Simulation summary

Ta3WS7Se (Cm) by LDA => density of states within about 0.4 eV of the Fermi level 0.512 states/eV per atom
TiO (Pm), N_O (site 1 of 9), 1 in 18 by HSE06 => density of states within about 0.4 eV of the Fermi level 0.082 states/eV per atom
2H-WS2 (P63/mmc) by rev-vdW-DF2 => calculated smallest direct gap 1.803 eV [expt.: smallest direct gap = 1.97 eV (roughly, as the A exciton's energy, at an unstated temperature, by spectroscopic ellipsometry, on exfoliated multilayer flakes)]
ZrPd5Ga (P4/mmm), Pd_Ga[0], 28-atom cell, from the pure elements by r2SCAN => formation energy 3.20 eV